First-principles data

Sr2Al3 [Fdd2] (with the lattice vectors of Ca2Al3) was studied in GGA-PBEsol, where its density of states within about 0.2 eV of the Fermi energy equals 0.583 states/eV per atom.

LiO [P42/mnm] (-3% biaxial strain parallel to (001)) was studied in HSE, where its theoretical minimum direct band gap equals 5.911 eV. In experiments on unstrained LiO (P63/mmc), the optical gap is 3.0 eV (powder, 295 K, UV/Vis diffuse reflectance).

BaC2 [C2/m] was studied in HSE, where its wavenumber of the lowest-lying optical phonon at the Brillouin zone centre (negative if imaginary) equals 41.72 cm⁻¹.

Within rVV10, Mo2TiS3Se3 [R3] (remark: without LO-TO splitting) is found to have a maximum zone-center phonon frequency (no LO-TO splitting) of 372 cm⁻¹.

Within HSE, Li2YO6I [R-3] (at 8 GPa) is found to have a theoretical minimum direct band gap of 5.386 eV.

Within HSE, PbGe2Te3 [Cm] (+2% (001) biaxial strain, out-of-plane dimension fixed) is found to have a theoretical band-gap energy of 0.92 eV.

Within DFT-LDA, Mg2PtSn [P63/mmc] is found to have an E_f of -0.60 eV atom⁻¹.

Within GGA-PBEsol, La4GaPS2 [P2/m] is found to have a Debye temperature Θ_D from the average sound velocity of 284.0 K.

Sr2AlO3H [I4mm] (-3% biaxial strain in the (110) plane) was studied in SevenNet-0 (machine-learned potential), where its energy relative to the unstrained structure equals 15.39 meV/atom and its mean in-plane stress σ_∥ (positive = tensile) equals -6.455 GPa.

Within r²SCAN, Ge2Sn7C [R3m] is found to have a theoretical band-gap energy of 0.00 eV.

Rb2HgO2 [I4/mmm] was studied in HSE06@PBE, where its theoretical minimum direct band gap equals 3.699 eV.

Nb4SiCN2 [Pmm2] was studied in GGA-PBEsol, where its bulk modulus equals 251 GPa.

anti-NiAs-type NbN (at 2.5 GPa) was studied in GGA-PBEsol, where its bulk modulus equals 354 GPa. When NbN (hexagonal epsilon-NbN, P63/mmc) at ambient pressure is measured, the bulk modulus is 373.3 GPa (ceramic, 300 K, ultrasonic interferometry).

HgGa4Sb4Te [R3m] was studied in PET-OMat-S (machine-learned potential), where its wavenumber of the lowest-lying optical phonon at the Brillouin zone centre (negative if imaginary) equals 20.84 cm⁻¹.

Within GGA-PBEsol, Zn2RhCu [P4mm] is found to have an E_f of -0.14 eV atom⁻¹.

RbBa2SbO [P4/mmm] was studied in MACE-MPA-0 (machine-learned potential), where its Voigt–Reuss–Hill shear modulus equals 21.40 GPa, its modulus of elasticity (Hill average) equals 54.02 GPa, its elastic stiffness coefficient c11 equals 73.15 GPa, its elastic stiffness coefficient c12 equals 28.33 GPa, its elastic stiffness coefficient c13 equals 16.60 GPa and its elastic stiffness coefficient c33 equals 72.34 GPa.

Within DFT-LDA, CsLuSSe [R3m] is found to have a theoretical band-gap energy of 1.52 eV.

NaIrS2 [P-3m1] was studied in PET-MAD-S 1.6 (machine-learned potential), where its Voigt–Reuss–Hill shear modulus equals 44.58 GPa, its modulus of elasticity (Hill average) equals 111.8 GPa, its elastic stiffness coefficient c11 equals 161.1 GPa, its elastic stiffness coefficient c12 equals 52.66 GPa, its elastic stiffness coefficient c13 equals 41.34 GPa and its elastic stiffness coefficient c33 equals 107.1 GPa.

Within r²SCAN, LaBN2 [R-3m] (-2.25% (10-10) biaxial strain, out-of-plane dimension fixed) is found to have an energy relative to the unstrained structure of 14.93 meV/atom and a mean in-plane stress σ_∥ (positive = tensile) of -6.332 GPa.

ZrAu2CuZn2 [C2/m] was studied in GGA-PBEsol, where its density of states within about 0.4 eV of the Fermi energy equals 0.530 states/eV per atom.

Zr2Mo2C3 [R-3m] was studied in HISS, where its density of states within about 0.2 eV of the Fermi energy equals 0.269 states/eV per atom.

Within GGA-PBEsol, Sr2Cu3Al [Cm] is found to have an average distance from the Cu site to its first coordination shell of 2.932 Å.

Ta4CoSi [I422] (-1.6% [110] uniaxial strain) was studied in r2SCAN+rVV10, where its density of states within about 0.2 eV of the Fermi energy equals 0.827 states/eV per atom, its energy relative to the unstrained structure equals 4.024 meV/atom and its uniaxial stress (tension positive) equals -5.339 GPa.

ScHfN [P3m1] was studied in GGA-PBEsol, where its bulk modulus equals 133 GPa.